First-principles data

9R-BaRuO3 [R-3m] | r²SCAN (remark: without LO-TO splitting) | highest Γ-point phonon frequency 645 1/cm; vs expt.: highest zone-centre phonon 625 cm⁻¹ (9-layer polytype, single crystal, 300 K, Raman scattering)
trigonal Al2In4PSb5 [P3m1, no. 156], (0001)-plane biaxial strain: +3%, cell clamped out of plane | r²SCAN (remark: without LO-TO splitting) | highest Γ-point phonon frequency 324 1/cm
orthorhombic Ga2InSb3 [Cmc2_1, no. 36] | PET-MAD-S 1.6 (machine-learned potential) (remark: without LO-TO splitting) | highest Γ-point phonon frequency 214 1/cm
orthorhombic CdMgSSe [Pmc2_1, no. 26] | r2SCAN+D3(BJ) (remark: without LO-TO splitting) | highest Γ-point phonon frequency 354 1/cm
tetragonal Hf3Pd [P4/mmm, no. 123] | HSE (remark: without LO-TO splitting) | highest Γ-point phonon frequency 149 1/cm
tetragonal CuMnZn6 [P4/mmm, no. 123], (001)-plane biaxial strain: -1% | HSE (remark: without LO-TO splitting) | highest Γ-point phonon frequency 210 1/cm
pyrochlore Sc2Si2O7 [Fd-3m] | PET-OMAD-S+D3(BJ) (machine-learned potential) (remark: without LO-TO splitting) | highest Γ-point phonon frequency 867 1/cm
tetragonal CuMg3Rh2 [P4/mmm, no. 123] | vdW-DF2 (remark: without LO-TO splitting) | highest Γ-point phonon frequency 301 1/cm
cubic Al3GaN4 [P-43m, no. 215] | r²SCAN (remark: without LO-TO splitting) | highest Γ-point phonon frequency 726 1/cm
tetragonal Co2CuHf [P4/mmm, no. 123] | GGA-PBEsol (remark: without LO-TO splitting) | highest Γ-point phonon frequency 253 1/cm
SrPbF6 [R-3] | r²SCAN (remark: without LO-TO splitting) | highest Γ-point phonon frequency 520 1/cm
Zn2GeTe4 [I-4] | HSEsol (remark: without LO-TO splitting) | highest Γ-point phonon frequency 250 1/cm
Y6WO12 [R-3], +2.4% uniaxial strain along [0001], other dimensions held | r²SCAN (remark: without LO-TO splitting) | highest Γ-point phonon frequency 774 1/cm
tetragonal Ag2In4Zr [P4/mmm, no. 123] | PET-MAD-S 1.6 (machine-learned potential) (remark: without LO-TO splitting) | highest Γ-point phonon frequency 182 1/cm
Na2MgSiSe4 [I-42m] | vdW-DF2 (remark: without LO-TO splitting) | highest Γ-point phonon frequency 388 1/cm
hexagonal Cl2FY [P6_3/mmc, no. 194], in the unit cell of YFBr2 | PET-MAD-S 1.6+D3(BJ) (machine-learned potential) (remark: without LO-TO splitting) | highest Γ-point phonon frequency 363 1/cm
Se5S3 [P1], at 2 GPa | rVV10 (remark: without LO-TO splitting) | highest Γ-point phonon frequency 384 1/cm
1T-Se2Sn, [1-100] axis strained uniaxially by +2.25% | rVV10 (remark: without LO-TO splitting) | highest Γ-point phonon frequency 215 1/cm
rhombohedral SSeZn2 [R3m, no. 160] | GGA-PBEsol (remark: without LO-TO splitting) | highest Γ-point phonon frequency 301 1/cm
YScSbAsO8 [I-4m2] | r²SCAN (remark: without LO-TO splitting) | highest Γ-point phonon frequency 901 1/cm
monoclinic CaI4Sr [P2/m, no. 10], (100)-plane biaxial strain: +2%, cell clamped out of plane | r2SCAN+D3(BJ) (remark: without LO-TO splitting) | highest Γ-point phonon frequency 185 1/cm
CaCuAl4Ge2 [R-3m] | r²SCAN (remark: without LO-TO splitting) | highest Γ-point phonon frequency 316 1/cm
AuInSn [P42/mmc] | GGA-PBEsol (remark: without LO-TO splitting) | highest Γ-point phonon frequency 145 1/cm
PdCu4Sb [F-43m], at 8 GPa | GGA-PBEsol (remark: without LO-TO splitting) | highest Γ-point phonon frequency 370 1/cm